Computed values

We ran PBE+D3(BJ) on ZrTe2 (space group P-3m1) (remark: doubtful) and found that its average volume per atom is 28 Å^3/atom.

When ScGa2AlO6 (space group R3) is calculated with MACE-MPA-0 (machine-learned potential), the elastic stiffness coefficient c44 is 75.08 GPa, the νH is 0.301, the vL (polycrystal) is 7.684 km s⁻¹, the speed of sound (shear waves, polycrystal) is 4.097 km s⁻¹ and the θD from the mean sound velocity is 630.0 K.

We ran PBEsol on MgSnS3 (space group P1) (remark: doubtful: it relaxed to a cell whose proportions differ from the given one's by over 8%) and found that its average volume per atom is 22 Å^3/atom.

When MgPb4Se3Te2 (space group Cm) is calculated with mBJ (remark: doubtful: the k-points may have missed a band edge, or a crossing of bands), the computed E_gap is 1.3 eV.

When ordered YIn0.5Ga0.5O3 (space group P-6m2) is calculated with PET-OMat-S+D3(BJ) (machine-learned potential), the average volume per atom is 13 Å^3/atom.

We ran r2SCAN on NbW2C3 (space group P3m1) (P3m1 order with 17% unlike pairs) and found that its unit-cell parameter a is 3.203 angstrom, its lattice parameter c is 17.68 angstrom, its crystallographic density Dx is 10.50 g cm⁻³ and its mean nearest-neighbour (NN) spacing is 2.011 angstrom.

When Pb2CdAs2 (space group Cmc21) (+4.5% shear strain between [100] and [001]) is calculated with rev-vdW-DF2, the hole effective mass (harmonic mean over directions) is 0.187 m_e.

We ran PBEsol on Zn2HfSnO6 (space group R3) and found that its enthalpy of formation is -2.2 eV/atom.

When Pt2NiAg2Cu7 (space group Pmm2) (+2% biaxial strain in the (001) plane) is calculated with SevenNet-l3i5 (machine-learned potential), the average volume per atom is 14 Å^3/atom.

When MoPb2 (space group P6222) is calculated with PET-OMAD-S (machine-learned potential), the elastic stiffness coefficient c44 is 41.60 GPa, the νH is 0.328, the vL (polycrystal) is 3.439 km s⁻¹, the speed of sound (shear waves, polycrystal) is 1.738 km s⁻¹ and the θD from the mean sound velocity is 207.9 K.

We ran PBEsol on CrAlB3 (space group Cm) (-2% biaxial strain in the (001) plane) and found that its unit-cell parameter a is 7.165 angstrom, its b lattice parameter is 2.881 angstrom, its lattice parameter c is 4.743 angstrom, its crystallographic density Dx is 4.275 g cm⁻³, its mean nearest-neighbour (NN) spacing is 1.917 angstrom and its shortest Al nearest-neighbour distance is 2.191 angstrom.

We ran PBEsol on bcc W (-2% biaxial strain in the (001) plane) (remark: doubtful) and found that its E_strain is 22.59 meV/atom.

We ran revTPSS on Al3P2As (space group P3m1) and found that its average volume per atom is 21 Å^3/atom.

When cubic CsO4Cl (+0.8% biaxial strain in the (001) plane) is calculated with PBE (remark: without LO-TO splitting), the maximum zone-center phonon frequency (no LO-TO splitting) is 1013 1/cm.

In the lab, InSb (zincblende, F-43m) shows a formation enthalpy of -30.5 kJ/mol, or -0.158 eV/atom (300 K). When wurtzite InSb is calculated with PBEsol+D4, the enthalpy of formation is 0.0 eV/atom.

We ran PBE on CuO (space group P42/mmc) (+1% biaxial strain in the (001) plane) and found that its out-of-plane strain normal to (001) is -0.720 %.

We ran PBEsol on ordered TlGaSe0.5Te1.5 (space group Fmm2) (+2% biaxial strain in the (100) plane) and found that its computed E_gap is 0.2 eV.

We ran PBE on Zn3SSeTe (space group P3m1) and found that its computed E_gap is 0.3 eV.

When SbTaP2I2 (space group P-6m2) (at 1 GPa) is calculated with PBE+D3(BJ), the (V − V0)/V0 is -2.612 %.

When VC (space group P-6m2) is calculated with PBEsol (remark: without LO-TO splitting), the maximum zone-center phonon frequency (no LO-TO splitting) is 546 1/cm.

When unstrained GaP (F-43m) is measured, the band gap is 2.27 eV. When GaP (space group R-3m) (+2% biaxial strain in the (11-20) plane) is calculated with PBEsol, the computed E_gap is 0.5 eV.

When ordered PtS0.75Se1.25 (space group P3m1) is calculated with optB88-vdW, the bulk modulus K is 47 GPa.

We ran SevenNet-0 (machine-learned potential) on Zr4Co7Ge6 (space group Im-3m) (+2.4% biaxial strain in the (111) plane) and found that its E_strain is 11.48 meV/atom and its average in-plane stress (σxx + σyy)/2 (tensile > 0) is 5.060 GPa.

When Sc6GaN7 (space group C2/m) is calculated with r2SCAN+rVV10, the me* is 0.29 m_e.

As measured, LaFeO3 (Pnma) has a formation enthalpy of -1374 kJ/mol, or -2.848 eV/atom (298 K). When LaFeO3 (space group Pm-3m) is calculated with PBE (remark: doubtful: it includes the strain energy of another functional's geometry), the enthalpy of formation is -2.3 eV/atom.

We ran PET-OMat-S (machine-learned potential) on In5Sb4Bi (space group Imm2) (+1.5% biaxial strain in the (001) plane) and found that its average volume per atom is 38 Å^3/atom.

When KMo3Se3 (space group P6_3/m) is calculated with PBE, the average volume per atom is 24 Å^3/atom.

When an isolated sheet of Sr2CuO2I2 (-1% biaxial strain in its plane) is calculated with PBE, the workfunction is 6.1 eV.

When an isolated sheet of ordered Ta0.75Nb0.25S2 (+3% biaxial strain in its plane) is calculated with r2SCAN (remark: without LO-TO splitting), the maximum zone-center phonon frequency (no LO-TO splitting) is 392 1/cm.

When BiInO2Te (space group I4mm) is calculated with HSE06, the computed E_gap is 0.0 eV.

When ordered Ca0.5Sr0.5TaO3 (space group P4/mmm) is calculated with PBEsol, the average volume per atom is 13 Å^3/atom.

When InBr (space group Cmcm) (at 4.5 GPa) is calculated with r2SCAN, the d_max from Br to its first coordination shell is 3.138 angstrom and the (V − V0)/V0 is -14.74 %.